Calculations on monoclinic K6Na6BiAs3 (Cm) with WC (remark: doubtful: the gap is so narrow that the bands may be crossed or inverted) yield a calculated direct band gap of 0.029 eV. With HSE06, we obtain for monoclinic K4NaLiB2P4 (Cm) (at 2 GPa) a calculated direct band gap of 2.702 eV and a median energy of optical transitions of 5.204 eV. With M05, we obtain for CdZn4S2Se3 (R3m) (+2.4% biaxial strain in the (0001) plane) a calculated direct band gap of 3.092 eV. With PBEsol, we obtain for trigonal disodium hexafluorotitanate (P-31m) a calculated direct band gap of 4.957 eV. Calculations on Y3GaSe4S2 (P1) (+3.6% biaxial strain in the (001) plane) with HSE06 yield a calculated direct band gap of 2.571 eV. Calculations on monoclinic mercuric molybdate (C2/c) with TPSS yield a calculated direct band gap of 2.481 eV. With HSE06+D3, we obtain for beta-diarsenic tritelluride (R-3m) (+2.25% biaxial strain in the (0001) plane) a calculated direct band gap of 0.257 eV, a strain energy per atom of 7.844 meV atom⁻¹ and a ⟨σ∥⟩ (tension positive) of 2.001 GPa. Experiment gives unstrained As2Te3 (monoclinic, C2/m) a band gap of 1.0 eV (0 K). With PBEsol, we obtain for monoclinic Pb9Sb8S21 (C2/c) a calculated direct band gap of 1.335 eV. In experiments on Pb9Sb8S21 (C2/c), the band gap is 1.5 eV (powder, diffuse reflectance absorption edge).